First-principles data

Y6CoBiSb (P-6), +2% biaxial strain in the (10-10) plane
functional: DFT (r2SCAN)
energy relative to the unstrained cell: 6.015 meV/atom
mean in-plane stress, positive in tension: 1.743 GPa

orthorhombic Hf2TiN (Cmmm), same cell size and shape as Hf2ZrN
functional: DFT-PBEsol
density of states within about 0.2 eV of the Fermi level: 0.618 states/eV per atom
mean Fermi velocity: 2.934 10⁵ m/s
shear modulus (Hill average): 31.64 GPa
Young's modulus (Hill average): 86.38 GPa
Poisson's ratio (Hill average): 0.365
longitudinal speed of sound in a polycrystal: 3.835 km/s

trigonal Cd5MgS3Se3 (P3m1)
functional: r2SCAN+D3(BJ)
formation energy: -0.90 eV per atom

orthorhombic Rh6CoPt (Cmmm)
functional: MACE-MPA-0 (machine-learned potential)
bulk modulus: 267 GPa

monoclinic Fr4Mg2TeSe3 (Cm)
functional: PBEsol0
calculated smallest direct gap: 3.413 eV

tetragonal GeS2 (P4_2/nmc), under 3 GPa pressure
functional: HSE06+D3
electron effective mass: 0.24 electron masses

tetragonal YAgSe2 (P-42_1m)
functional: SevenNet-0 (machine-learned potential)
elastic constant C44: 19.17 GPa
Poisson's ratio (Hill average): 0.316
longitudinal speed of sound in a polycrystal: 3.634 km/s
transverse speed of sound in a polycrystal: 1.884 km/s
elastic Debye temperature: 214.0 K

zinc-blende CdSe (F-43m), uniaxial [111] strain of +0.75%
functional: hybrid DFT (HSE06)
volume: 29.1 Å³ per atom
expt.: unstrained CdSe (P63mc): volume 28.05 Å³/atom (diffraction)

monoclinic MgK2SiTeSe3 (Cm)
functional: hybrid DFT (HSE06)
electron effective mass: 0.46 electron masses

monoclinic LiBi4Nb3O14 (C2/c), shear strain of +1.5% between the [001] and [010] directions
functional: hybrid DFT (HSE06)
calculated smallest direct gap: 4.207 eV
hole mass (harmonic mean over directions): 1.169 m_e
energy relative to the unstrained cell: 0.494 meV/atom
shear stress: 0.785 GPa
expt.: unstrained LiBi4Nb3O14 (C2/c): band gap 3.0 eV (UV-visible spectra)

trigonal HfSn3Se8 (P-3m1), same cell size and shape as VSn3Se8
functional: v2-sregTM
remark: doubtful: the gap is so narrow that the bands may be crossed or inverted
calculated smallest direct gap: 0.196 eV

Ca2MgAuN (P4/mmm)
functional: optB86b-vdW
formation energy: -0.81 eV per atom